Simulation summary

Within PBEsol, CsCl-type ruthenium monosilicide (-2% isotropic strain within the (001) plane) is found to have a calculated band gap of 0.0 eV. When unstrained RuSi (P213) is measured, the band gap is 0.26 eV (electrical transport).
Within HSE06@PBE, W2Se3Te in P-3m1 is found to have a calculated band gap of 1.1 eV.
Li2Au3Cl6 in C2/m (at 3 GPa) was studied in PBEsol+D3(BJ), where its calculated band gap equals 0.0 eV.
HfTiS4 in P-3m1 (+2.4% strain along the [0001] axis, no transverse cell relaxation) was studied in GW (G0W0 from PBE), where its calculated band gap equals 1.1 eV.
HfZr3S2Se6 in Pm (+3% uniaxial strain along [010]) was studied in HSE06@PBE, where its calculated band gap equals 1.0 eV.
LiIn2Sn in Fm-3m was studied in rev-vdW-DF2, where its calculated band gap equals 0.0 eV.
Within PBE, NaYIr5Au5 in Cmm2 is found to have a calculated band gap of 0.0 eV.
wurtzite lithium chloride (shear strain of +1.5% between the [0001] and [11-20] directions) was studied in GW (G0W0 from PBE), where its calculated band gap equals 8.9 eV. Measurements on unstrained LiCl (Fm-3m) find a band gap of 9.5 eV (approximate, exciton absorption not clearly separated, optical absorption).
Within GW (G0W0 from PBE), SnSi3 in R3m is found to have a calculated band gap of 0.6 eV.
Within PBE0, Ge3Si in P63mc (shear strain of +4.5% between the [0001] and [1-100] directions) is found to have a calculated band gap of 1.2 eV.
HfTi3C2N2 in Pmm2 (uniaxial strain ε = -3% along [010]) was studied in PBEsol, where its calculated band gap equals 0.0 eV.
hexagonal cadmium telluride was studied in HSE06@PBE, where its calculated band gap equals 1.3 eV. In experiments on CdTe (P63mc), the band gap is 1.47 eV (film, UV-Vis absorption).